| crystal | symmetry | case | functional | result | expt. |
|---|---|---|---|---|---|
| CoAl₃O₆ | Pc, #7 | - | r2SCAN | magnetic moment per atom 0.00 μB per atom | - |
| TlHfTeSe | P3m1, #156 | - | r2SCAN+rVV10 | magnetic moment per atom 0.00 μB per atom | - |
| Au₂ZrCl₆ | I4/m, #87 | - | r2SCAN+rVV10 | atomic volume 27.7 Å^3/atom | - |
| ordered AgI₀.₂₅Br₀.₇₅ | Pm3̄m, #221 | ion: Ag, by: vacancy, directions: 3 | r2SCAN+rVV10 (on a learned potential's structures, which DFT didn't relax again where its forces were small, with any size correction from that potential's own relaxations) | activation barrier for silver vacancy migration in three dimensions 0.20 eV | - |
| H₃C-Si(O)(O)-Si-H dimer structure (ε = +0.5%) | - | - | VASP (PBE, half hole) | Si 2p binding energy shift of the left atom 2.38 eV; Si 2p chemical shift for the right-hand atom 0.42 eV | - |
| MoRuAs₂ | P2₁/m, #11 | - | r2SCAN | ΔHf -0.24 eV per atom | - |
| Ac2Sn2O7 | Fd-3m | - | an optimally tuned hybrid (PBE-based, with a spin-orbit correction) | calculated Eg,dir − Eg,fund (OT hybrid functional) 0.00 eV | - |
| Ni2RuZnGa2 | Cmmm | (131) surface | RPBE | RPBE ΔE_ads(*H) -0.49 eV; RPBE Ead(CH₃) 0.86 eV; RPBE adsorption energy of H relative to that of CH₃ -1.35 eV | - |
| Li₂MgPt(111) slab | Fm3̄m, #225 | another cut | PBE | surface energy σ 0.81 J/m^2 | - |
| CaAu2 | Imma | - | r2SCAN+rVV10 | atomic volume 21.9 Å^3/atom | volume 21.88 Å³/atom (diffraction) |
| MgZr₄C₃N₂ | P3m1, #156 | - | r2SCAN | ΔHf -1.17 eV per atom | - |
| Ta7Mo2In | Cmcm | - | r2SCAN+rVV10 | atomic volume 18.0 Å^3/atom | - |
| Lu₆Ge₄O₁₇ | P2/c, #13 | - | r2SCAN | hydrogenic donor binding energy 75.27 meV; aB* of a hydrogen-like donor 9.4 angstrom; static dielectric constant for point-charge screening 10.3 | - |
| Ba₂Ag₁₀S₇ | P1, #1 | - | r2SCAN | ΔHf -0.60 eV per atom | - |
| niobium-doped MoSe₂ containing 40 mol% WSe₂, with a dopant concentration of 10^20.5 cm⁻³, grown at 1100 °C and anion share 0.65 | - | - | HSE06 with charged-cell correction | acceptor depth 0.146 eV | - |
| NiBe₄Al | R3̄m, #166 | - | r2SCAN | magnetic moment per atom 0.00 μB per atom | - |
| Na₅C₂H₃Cl₅ | P2/m, #10 | no spin | r2SCAN | ρ_calc 2.04 g/cc; E_coh 3.70 eV per atom | - |
| BaY₂PdO₅ | P4/mbm, #127 | ion: Cu, by: interstitial, directions: 1 | r2SCAN (on a learned potential's structures, which DFT didn't relax again where its forces were small, with any size correction from that potential's own relaxations) | Cu interstitial migration energy Em 0.46 eV | - |
| MoNi₃Ge₄ | Pm, #6 | - | r2SCAN | atomic volume 14.2 Å^3/atom | - |
| L-Mg₂NF | - | - | r2SCAN | atomic volume 10.9 Å^3/atom | volume 11.00 Å³/atom (diffraction) |
| Na₃VOS₃ | Cmc2₁, #36 | - | r2SCAN | calculated band-gap energy 2.18 eV | - |
| Ba₂ScRh₃ | Immm, #71 | - | r2SCAN | ΔHf -0.35 eV per atom | - |
| β-antimony(III) oxide | - | - | HSE06 | calculated Eg (direct) 3.19 eV | optical gap 3.32 eV (taking the transition as direct, at an unstated temperature, by diffuse reflectance, on a powder) |
| ScCo₆P₄ | P6̄m2, #187 | - | r2SCAN | maximum on-site magnetic moment 0.75 μ_B; Js 0.00 T; magnitude of the spin polarisation of the Fermi-level density of states 0.0 %; E(lowest non-FM order) − E(FM) -14 meV per magnetic atom | - |
| Pb₂OSe | Pnma, #62 | - | r2SCAN | magnetic moment per atom 0.00 μB per atom | - |
| SrAs4 | P41212 | - | HSE06 | calculated Eg (direct) 1.67 eV | - |
| Zr3S4 | I4/mmm | (100) surface | r2SCAN+rVV10 | surface energy σ 0.72 J/m^2 | - |
| CsCaHfF₇ | Pbcm, #57 | - | r2SCAN | ΔHf -3.97 eV per atom | - |
| BiPO₄ (bismuth(III) phosphate) | I4₁/amd, #141 | - | HSE06 | calculated Eg (direct) 6.03 eV | - |
| ZrGe2 | Cmcm | - | r2SCAN | ΔHf -0.63 eV per atom | - |
| Ca2PdH4 | I4/mmm | - | r2SCAN+rVV10 | ρ_calc 3.71 g/cc; E_hull (compound itself excluded from the hull) 15 meV/atom; E_coh 3.25 eV per atom | - |
| LiYS₂ | R3̄m, #166 | P incorporated on the S sublattice | r2SCAN+rVV10 | full width at half maximum (FWHM) of the emission band at room temperature 0.44 eV; HR factor of the defect 18.6 | - |